{"formula": "TaPO5", "sg": "P4/nmm", "xc": "SevenNet-l3i5+D3(BJ) (machine-learned potential)", "volume [Å³ per atom]": 12, "observed": "TaPO5 (P21/c): volume = 14.08 Å³/atom (diffraction)"}
{"formula": "defect chalcopyrite zinc gallium telluride", "xc": "WC", "volume [Å³ per atom]": 29}